Simulation summary

r2SCAN meta-GGA gives BaRh₂Al₉ (space group P6/mmm) a ρ(300 K) for 8 nm × 8 nm wire from r2SCAN of 30.3 μΩ-cm.
r2SCAN meta-GGA gives NaLiBr₂ (space group Pmc2₁) a crystal density of 2.66 g cm⁻³, a ΔE vs. competing phases of 53 meV atom⁻¹ and a cohesion energy of 3.05 eV atom⁻¹.
r2SCAN+D4 predicts that (HF)₄(ClF) (space group Cm) has a total magnetic moment per atom of 0.00 μB per atom.
Measurements on FeS2 (Pa-3) find a static permittivity of 24.11. r2SCAN meta-GGA predicts that marcasite iron disulfide (space group Pnnm) has a static dielectric constant κ of 18.7.
HSE06 hybrid DFT predicts that BaGa₂Te₄ (space group Cccm) has a calculated band gap E_g of 1.21 eV.
In the lab, KBH4 (P42/nmc) shows a volume of 12.01 Å³/atom (diffraction). r2SCAN meta-GGA predicts that potassium borohydride (space group P6₃mc) has an average volume per atom of 13.8 Å3/atom.
r2SCAN meta-GGA predicts that lead uranate (space group R3̄m) has an ε_inf of 7.16.
r2SCAN meta-GGA gives MgV₃N₄ (space group R3̄m) a largest local moment of 1.11 μ_B, a saturation magnetic polarisation J_s of 0.17 T and a magnitude of the spin polarization at the Fermi level of 23 %.
r2SCAN+rVV10 gives Ca₃Sn₄Te₇ (space group R3̄m) a total magnetic moment per atom of 0.00 μB per atom.
r2SCAN meta-GGA predicts that LuCo₂B₂ (space group I4/mmm) has a crystal density of 9.47 g cm⁻³, a ΔE vs. competing phases of -25 meV atom⁻¹, a cohesion energy of 5.77 eV atom⁻¹ and a density of states at the Fermi level of 0.31 per eV per atom.
HSE06+D3 predicts that SrCaSe₂S₂ (space group C2) has a calculated E_g (direct) of 2.88 eV and a crystal density of 4.20 g cm⁻³.
r2SCAN meta-GGA predicts that Li₄Tl₃Pb (space group Im3̄m) has a crystal density of 8.41 g cm⁻³, a ΔE vs. competing phases of -3 meV atom⁻¹, a cohesion energy of 2.19 eV atom⁻¹ and a density of states at the Fermi level of 0.32 per eV per atom.
r2SCAN+rVV10 predicts that SrCuAu (space group P6̄m2) has a crystal density of 8.28 g cm⁻³, a cohesion energy of 3.74 eV atom⁻¹ and a density of states at the Fermi level of 0.337 per eV per atom.
a learned potential, which relaxed it where DFT didn't gives TiBeC (space group P-6m2) an average atomic volume at the MLIP-relaxed geometry of 8.58 Å3/atom, a ΔE_f (MLIP-only relaxation) of -0.643 eV atom⁻¹ and an energy above hull after MLIP-only relaxation of -8 meV atom⁻¹.
HSE06 hybrid DFT gives KBS2 (space group R-3c) a calculated band gap E_g of 3.76 eV.
a learned potential, at 300 K with vibrations, on a structure that the potential relaxed and DFT didn't gives Co3MnO4 (space group Cmmm) a volume at room temperature from a machine-learned potential including vibrational effects of 9.95 Å3/atom.
Experimentally, Ba2ZnTeO6 (12-layer polytype, R-3m) has a band gap of 3.52 eV (powder, UV-visible absorption). HSE06 hybrid DFT predicts that Ba₂ZnTeO₆ (space group Fm3̄m) has a calculated band gap E_g of 2.62 eV.
Experiment gives Na2WO4 (Fd-3m) a volume of 13.59 Å³/atom (298 K, diffraction). r2SCAN meta-GGA predicts that spinel sodium tungstate has an average volume per atom of 13.4 Å3/atom.
r2SCAN meta-GGA predicts that 2H-tungsten sulfoselenide has an electron effective mass for density of states calculations of 1.71 m0, an electron effective mass in the lightest direction of 0.49 m0, an electron effective mass in the heaviest direction of 0.55 m0, an energy of the next band above the CBM at the same k-point, relative to the CBM of 0.83 eV, a hole DOS mass of 0.75 m0 and a hole effective mass in the lightest direction of 0.68 m0.
a calculation of effective masses (r2SCAN on HSE06+D3's structure, without spin-orbit coupling) gives chalcopyrite copper gallium sulfide a splitting between the spin-up and spin-down valence band maxima of 0.00 eV.
r2SCAN meta-GGA predicts that Li₄Sr₃Si₂N₆ (space group C2/m) has a total magnetic moment per atom of 0.00 μB per atom.
HSE06 hybrid DFT gives Ca₅Sb₃H (space group I4/mcm) an enthalpy of formation of -1.08 eV atom⁻¹.
r2SCAN+rVV10 gives KBa₂BiO (space group P4/mmm) a calculated E_g (direct) of 0.50 eV.
HSE06 hybrid DFT predicts that RhOF (space group Pmn2₁) has a calculated band gap E_g of 2.13 eV.
r2SCAN meta-GGA gives Ti2MoGa (space group Fm-3m) an enthalpy of formation of -0.38 eV atom⁻¹.
G0W0 from r2SCAN gives Ge₂TeSe (space group R3̄m) (gap: G0W0, wavelength: 1064, thickness: 500) a calculated E_g (G0W0, target gap for shifting the spectrum) of 0.48 eV.
a calculation of effective masses (r2SCAN on HSE06's structure, without spin-orbit coupling) predicts that Ba₃Sc₂WO₉ (space group P3̄m1) has an average effective mass of holes with the r²SCAN functional of 2.29 m0, an electron effective mass for density of states calculations of 1.59 m0, an electron effective mass in the lightest direction of 1.00 m0, an electron effective mass in the heaviest direction of 1.28 m0, an energy of the next band above the CBM at the same k-point, relative to the CBM of 0.12 eV and a hole DOS mass of 2.92 m0.
the learned potential PET-MAD, at its own relaxed structure and not DFT's predicts that niobium dioxide bromide (space group P3m1) has an average atomic volume at the MLIP-relaxed geometry of 21.15 Å3/atom, a ΔE_f (MLIP-only relaxation) of -2.264 eV atom⁻¹ and an energy above hull after MLIP-only relaxation of 83 meV atom⁻¹.
r2SCAN meta-GGA predicts that Zr₄TiNb₅Al₂ (space group Pm) has an average volume per atom of 19.5 Å3/atom.
r2SCAN+rVV10 gives Cs₂CrSnBr₆ (space group P4/mmm) an enthalpy of formation of -1.39 eV atom⁻¹.
r2SCAN meta-GGA predicts that chalcopyrite magnesium silicon arsenide (space group I4̄2d) has an enthalpy of formation of -0.42 eV atom⁻¹.
r2SCAN+D4 gives Ge₂Te₃I₄ (space group C2/m) an enthalpy of formation of -0.13 eV atom⁻¹.